compound	symmetry	case	theory	computed smallest direct gap [eV]	measured
manganese(II) chromite	I4_1md	-	GGA-PBEsol	1.153	MnCr2O4 (Fd-3m): band gap = 2.5 eV (single crystal, 10 K, optical conductivity onset from reflectivity)
tungstic oxide	Cmcm	+1.6% (010) biaxial strain	HSE06@PBE	2.883	unstrained WO3 (P21/c): smallest direct gap = 3.5 eV (direct optical gap, photoelectrochemical)
Sr2ScTaO6	C2/c	+1% (001) biaxial strain	r2SCAN+D3(BJ)	3.980	-
Sb2Te3	C2/m	-	r2SCAN+D3(BJ)	0.457	-
rock-salt silver(I) bromide	-	at p = 2 GPa	GFN1-xTB (tight binding)	3.160	AgBr (phase not stated) at ambient pressure: smallest direct gap = 4.44 eV (4.2 K, exciton peak plus binding energy, optical absorption)
BaPbZr2O6	P4/mmm	uniaxial strain ε = -0.8% along [001]	GGA-PBEsol	3.491	-
Ba2SrTi3O9	Amm2	+0.8% biaxial strain in the (001) plane	GGA-PBEsol	2.296	-
ZnHgI4	P-4m2	-	HSE06@PBE	2.482	-
CaMg2PBi	P3m1	+3.6% (11-20) biaxial strain	PBE0@PBE	1.403	-
Ga2TeSe	P-6m2	at p = 2 GPa	HSE06@PBE	0.741	GaTe0.5Se0.5 (alloy, monoclinic, C2/m): band gap = 1.8 eV (nanostructure, photoluminescence)
Zn2SeS	P-4m2	+2% (001) biaxial strain	PBE+D3(BJ)	1.551	-
A-type yttrium(III) oxide	-	+2% (11-20) biaxial strain	PBE0@PBE	6.854	unstrained Y2O3 (Ia-3): band gap = 5.6 eV (approximate value)